Calculated properties

We ran PBEsol on Au2CuInSn4 in Pmn21 (at 0.5 GPa) and found that its average volume per atom is 22.8 Å³/atom.
When orthorhombic yttrium scandium aluminum nitride YScAlN₃ in Imm2, no. 44 is calculated with r2SCAN (remark: doubtful), the m_e* is 0.33 m_e.
When monoclinic vanadium manganese silicide VMn₂Si₁₂ in C2/c, no. 15 is calculated with PBE, the cell length a is 14.61 angstrom, the b-axis length is 5.835 angstrom, the unit-cell parameter c is 10.34 angstrom and the lattice parameter β (conventional cell) is 106.7 deg.
When HTT La₂NiO₄ is calculated with vdW-DF2, the average DOS within approximately ±0.2 eV of the Fermi level is 0.293 states/eV per atom, the spin polarization ratio near the Fermi energy is -48.93 % and the largest on-site spin moment is 0.872 Bohr magnetons. In experiments on La2NiO4 (P42/ncm), the ordered moment is 1.7 μB (for Ni, roughly).
When Mg2Zn2S3Se in P3m1 is calculated with GW (G0W0@PBE), the computed E_g is 2.93 eV.
We ran PBEsol on tetragonal lithium manganese antimonide LiMnSb₂ in P4/nmm, no. 129 (remark: doubtful) and found that its average DOS within approximately ±0.2 eV of the Fermi level is 0.610 states/eV per atom.
When a nanosheet of neodymium lanthanum selenide NdLaSe₆ is calculated with HSE06 (remark: doubtful: this k-mesh is coarse for a metal), the vacuum work function is 5.46 eV.
We ran r2SCAN+rVV10 on trigonal PtMoS₂Te₂ in P3m1, no. 156 and found that its average DOS within approximately ±0.2 eV of the Fermi level is 0.491 states/eV per atom.
We ran LDA on hexagonal titanium niobium nitride TiNbN₂ in P-6m2, no. 187 (4 GPa) and found that its average volume per atom is 9.6 Å³/atom.
We ran revPBE on cubic aluminum ruthenium oxide AlRuO₃ in Pm-3m, no. 221 (remark: not the ground state) and found that its isotropic Poisson ratio (VRH) is 0.287, its polycrystalline longitudinal elastic wave velocity v_l is 7.090 km s⁻¹, its shear sound speed (polycrystalline) is 3.874 km s⁻¹ and its θ_D from the mean sound velocity is 589.4 K.
When tetragonal yttrium scandium nitride YSc₂N₃ in I4/mmm, no. 139 is calculated with PET-OMat-S (machine-learned potential), the E_form is -1.85 eV per atom.
We ran PET-OMat-S (machine-learned potential) on LiSrGaP2 in I-4m2 and found that its G_H is 26.26 GPa, its Hill-averaged Young's modulus is 67.65 GPa, its stiffness matrix element C11 is 136.2 GPa, its stiffness matrix element C12 is 7.67 GPa, its stiffness matrix element C13 is 23.91 GPa and its stiffness matrix element C33 is 97.05 GPa.
We ran EAM (force field) on L12 Au₃Ni in Pm-3m, no. 221 (6 GPa) (remark: without LO-TO splitting) and found that its highest-frequency Γ mode without LO–TO splitting is 170 cm⁻¹.
We ran PBE on rhombohedral GaAlAsSb in R3m, no. 160 ((0001) biaxial strain, ε = -0.8%) and found that its wavenumber of the lowest-lying optical phonon at the Brillouin zone centre (negative if imaginary) is 55.59 cm⁻¹.
When monoclinic B₂Al₄PAs₅ in Cm, no. 8 is calculated with HSE06@PBE, the computed minimum direct band gap is 1.014 eV.
We ran PBEsol on Ba2TaSnO6 in P4/mmm (+1.2% biaxial strain in the (100) plane) and found that its unit-cell parameter c is 8.531 angstrom, its crystal density is 7.538 g/cm^3, its avg. NN distance r_NN is 2.215 angstrom, its shortest Ba–neighbor distance in the first coordination shell is 2.941 angstrom, its distance from Ba to its farthest first-shell neighbor is 3.018 angstrom and its (100) out-of-plane strain is -0.623 %.
When ilmenite-type MgGeO₃ in R-3, no. 148 is calculated with PBE, the E_form is -2.10 eV per atom. Experimentally, MgGeO3 (phase not stated) has a formation enthalpy of -1208.3 kJ/mol (298 K).
We ran revPBE on rhombohedral lithium tantalum osmium oxide Li₂TaOsO₆ in R3, no. 146 and found that its magnetization M is 0.25 μ_B/atom.
We ran SevenNet-l3i5 (machine-learned potential) on rhombohedral Al₃Ga₂As₃Sb₂ in R3m, no. 160 and found that its E_form is -0.30 eV per atom.
We ran PBE on trigonal magnesium zinc oxide MgZn₂O₃ in P3m1, no. 156 ((10-10) biaxial strain, ε = -3%) and found that its harmonic average of the effective mass of holes over crystal directions is 0.784 m_e, its strain energy is 12.52 meV atom⁻¹ and its mean biaxial stress (tension positive) is -5.181 GPa.
When monoclinic yttrium lutetium tantalum oxide YLuTa₂O₈ in C2, no. 5 is calculated with PBEsol, the harmonic average of the effective mass of holes over crystal directions is 1.828 m_e.
When tetragonal barium strontium hafnium oxide BaSrHf₂O₆ in P4/mmm, no. 123 is calculated with PBE, the cell length a is 4.170 angstrom, the unit-cell parameter c is 8.339 angstrom, the crystal density is 7.764 g/cm^3 and the avg. NN distance r_NN is 2.248 angstrom.
We ran PBEsol on monoclinic NaLiAs₂Se₄ in Cm, no. 8 (+2% axial strain along [010] at fixed cross-section) and found that its m_e* is 0.14 m_e.
When cubic TiTaRu₂ intermetallic in Fm-3m, no. 225 is calculated with PBE, the mean Fermi velocity ⟨v_F⟩ is 3.353 10⁵ m/s, the G_H is 73.89 GPa, the Hill-averaged Young's modulus is 200.6 GPa, the stiffness matrix element C11 is 311.1 GPa, the stiffness matrix element C12 is 196.4 GPa and the stiffness matrix element C44 is 87.51 GPa.
When YAl2N3 in P3m1 is calculated with HSE06, the computed E_g is 3.32 eV.
We ran PBEsol on orthorhombic TiTaRe₂ intermetallic in Pmmm, no. 47 ((010) biaxial strain, ε = +1%) and found that its cell length a is 3.153 angstrom, its b-axis length is 4.318 angstrom, its unit-cell parameter c is 4.548 angstrom, its crystal density is 16.12 g/cm^3, its avg. NN distance r_NN is 2.673 angstrom and its shortest Ti–neighbor distance in the first coordination shell is 2.673 angstrom.
We ran PBE on tetragonal tantalum germanide Ta₅Ge₃ in I4/mcm, no. 140 and found that its average volume per atom is 16.8 Å³/atom.
We ran MACE-MPA-0 (machine-learned potential) on orthorhombic ordered Hf₀.₇₅Zr₀.₂₅N in Cmmm, no. 65 and found that its wavenumber of the lowest-lying optical phonon at the Brillouin zone centre (negative if imaginary) is 82.20 cm⁻¹.
When a nanosheet of molybdenum selenide MoSe₂ (-1% in-plane biaxial strain) is calculated with PBE, the computed minimum direct band gap is 1.558 eV.
We ran PBEsol on tetragonal CoNiCu intermetallic in I4mm, no. 107 and found that its average volume per atom is 10.7 Å³/atom.
We ran PBE on orthorhombic V₂GeO in Cmmm, no. 65 and found that its average DOS within approximately ±0.2 eV of the Fermi level is 0.708 states/eV per atom and its mean Fermi velocity ⟨v_F⟩ is 3.032 10⁵ m/s.
We ran rev-vdW-DF2 on monoclinic BiSb₃Se₂Te₄ in Cm, no. 8 (+2.25% axial strain along [010] at fixed cross-section) and found that its strain energy is 3.692 meV atom⁻¹ and its longitudinal stress in uniaxial tension (+) or compression (−) is 1.572 GPa.